Simulation summary

Crystal & Space group & System & Theory & Cell volume per atom [Å3/atom] & experiment \\
\hline
V$_3$Sn & Pm$\bar{3}$n & - & DFT (r2SCAN) & 15.9 & volume = 15.23 Å³/atom (diffraction) \\
Cs4CuO4 & C2/m & - & DFT (r2SCAN) & 23.7 & - \\
Th$_6$MgAu$_3$ & P6$_3$mc & spin-paired calculation & DFT (r2SCAN) & 28.7 & - \\
ScVMo$_2$C$_4$ & P$\bar{3}$m1 & - & DFT (r2SCAN) & 10.3 & - \\